Comparing methods with experiment: formation energy

### anhydrite III (CaSO4) (P6222)
| source | value | notes |
|---|---|---|
| LDA | -2.645 eV/atom | calculated |
| PBEsol | -2.316 eV/atom | calculated |
| PBE | -2.18 eV/atom | calculated |
| lab | -340.64 kcal/mol, or -2.4619 eV/atom | formation enthalpy, α, soluble |
| lab | -339.58 kcal/mol, or -2.4543 eV/atom | formation enthalpy, soluble β, 298 K |
| lab | -336.58 kcal/mol, or -2.4326 eV/atom | formation enthalpy, soluble form α, 298 K |

### Tl5Te2Br (I4/mcm)
| source | value | notes |
|---|---|---|
| PBE | -0.444 eV/atom | calculated |
| PBEsol | -0.383 eV/atom | calculated |
| r2SCAN | -0.526 eV/atom | calculated |
| lab | -344.5 kJ/mol, or -0.4463 eV/atom | formation enthalpy, 298 K, EMF |
| lab | -343.9 kJ/mol, or -0.4455 eV/atom | formation enthalpy, 298 K, EMF measurements |

### famatinite (Cu3SbS4)
| source | value | notes |
|---|---|---|
| PBE | -0.234 eV/atom | calculated |
| PET-OMAD-S (machine-learned potential) | -0.264 eV/atom | calculated |
| LDA | -0.301 eV/atom | calculated |
| lab | -248 kJ/mol, or -0.321 eV/atom | formation enthalpy, powder, 298 K, EMF |
| lab | -200 kJ/mol, or -0.259 eV/atom | formation enthalpy, 298 K, EMF |

### CsCl-type RuAl
| source | value | notes |
|---|---|---|
| r2SCAN | -0.715 eV/atom | calculated |
| HSE06 | -0.819 eV/atom | calculated |
| PBEsol | -0.627 eV/atom | calculated |
| lab | -120 kJ/mol, or -0.64 eV/atom | formation enthalpy |
| lab | -124.1 kJ/mol, or -0.6431 eV/atom | formation enthalpy, powder, direct synthesis calorimetry |
| lab | -109 kJ/mol, or -0.5649 eV/atom | formation enthalpy, calorimetry |
| lab | -124 kJ/mol, or -0.643 eV per atom | formation enthalpy, give or take 0.017, by direct synthesis calorimetry |

### tetragonal Mn2Sb (P4/nmm)
| source | value | notes |
|---|---|---|
| PBEsol | 0.103 eV/atom | calculated |
| PBE0 | -0.222 eV/atom | calculated |
| r2SCAN | -0.17 eV/atom | calculated |
| lab | -7.8 kcal/mol, or -0.113 eV/atom | formation enthalpy, 298 K |
| lab | -27.6 kJ/mol, or -0.09535 eV/atom | formation enthalpy, powder, 298 K, high-temperature direct synthesis calorimetry |

### Fe2TiO4 (Fd-3m)
| source | value | notes |
|---|---|---|
| PBE | -1.808 eV/atom | calculated |
| PBEsol | -1.896 eV/atom | calculated |
| r2SCAN | -2.194 eV/atom | calculated |
| lab | -1493.8 kJ/mol, or -2.2117 eV/atom | formation enthalpy, ulvöspinel, 298.15 K |

### TiAg (P4/nmm)
| source | value | notes |
|---|---|---|
| LDA | -0.093 eV/atom | calculated |
| r2SCAN | -0.039 eV/atom | calculated |
| PBEsol | -0.076 eV/atom | calculated |
| lab | -3.199 kJ/mol, or -0.01658 eV/atom | formation enthalpy, powder, direct synthesis calorimetry |

### D88 Ti5Si3
| source | value | notes |
|---|---|---|
| PBEsol | -0.829 eV/atom | calculated |
| r2SCAN | -0.802 eV/atom | calculated |
| PBE | -0.774 eV/atom | calculated |
| lab | -138.4 kcal/mol, or -0.7502 eV/atom | formation enthalpy, 298 K |
| lab | -579.8 kJ/mol, or -0.7512 eV/atom | formation enthalpy, 298 K |